First-principles data

According to PET-OMAD-S (machine-learned potential), SnSi5 (tin silicide) (P3m1, #156) has a G_VRH of 37.95 GPa, a polycrystalline Young's modulus (Hill) of 97.55 GPa, a C11 of 132.3 GPa, a C12 of 49.50 GPa, a C13 of 42.98 GPa and a C33 of 145.4 GPa.
According to SevenNet-0 (machine-learned potential), C1 N1 Ti1 V1 (P4/mmm, #123) has a G_VRH of 97.93 GPa, a polycrystalline Young's modulus (Hill) of 262.2 GPa, a C11 of 366.4 GPa, a C12 of 224.0 GPa, a C13 of 185.9 GPa and a C33 of 538.2 GPa.
At the SevenNet-0 (machine-learned potential) level, Cd3Mg4O7 (cadmium magnesium oxide) (Imm2, #44) shows a G_VRH of 33.11 GPa, a polycrystalline Young's modulus (Hill) of 89.75 GPa, a Poisson's ratio νH in the Hill approximation of 0.355, a polycrystalline longitudinal sound velocity of 5.683 km s⁻¹, a transverse wave speed cT in a polycrystalline solid of 2.691 km s⁻¹ and a Debye temperature from elastic wave velocities of 372.4 K.
At the MACE-MPA-0 (machine-learned potential) level, Ga8P2As3Sb3 (P3m1) shows a G_VRH of 29.34 GPa, a polycrystalline Young's modulus (Hill) of 75.19 GPa, a C11 of 92.58 GPa, a C12 of 38.47 GPa, a C13 of 31.87 GPa and a C33 of 129.3 GPa.
According to Stillinger-Weber (force field), Zn6Se5Te (P3m1) has a G_VRH of 31.01 GPa, a polycrystalline Young's modulus (Hill) of 81.52 GPa, a C11 of 133.9 GPa, a C12 of 60.81 GPa, a C13 of 44.48 GPa and a C33 of 102.0 GPa.
At the PET-OMat-S (machine-learned potential) level, InGa2Sb3 (indium gallium antimonide) (P63mc, #186) shows a G_VRH of 22.60 GPa, a polycrystalline Young's modulus (Hill) of 57.08 GPa, a C11 of 71.57 GPa, a C12 of 28.96 GPa, a C13 of 18.14 GPa and a C33 of 87.84 GPa.
According to MACE-MPA-0 (machine-learned potential), BiFe2AlO6 (bismuth iron aluminum oxide) (R3, #146) has a G_VRH of 60.48 GPa, a polycrystalline Young's modulus (Hill) of 160.6 GPa, a C11 of 262.4 GPa, a C12 of 128.7 GPa, a C13 of 99.36 GPa and a C33 of 227.9 GPa.
At the DFT-PBEsol level, α-Sr (remark: doubtful: differences from other cells or methods may come from unequal k-meshes, smearings or other settings) shows a G_VRH of 6.34 GPa, a polycrystalline Young's modulus (Hill) of 16.35 GPa, a C11 of 16.09 GPa, a C12 of 11.35 GPa and a C44 of 11.95 GPa. Measurements on Sr (Fm-3m) find a shear modulus of 6.03 GPa (α (A1), 298 K), a Young's modulus of 15.7 GPa (fcc, 300 K, annealed), a C11 of 17 GPa (from measured phonon spectra), a C12 of 9.9 GPa (single crystal, 298 K) and a C44 of 9.9 GPa (from measured phonon spectra).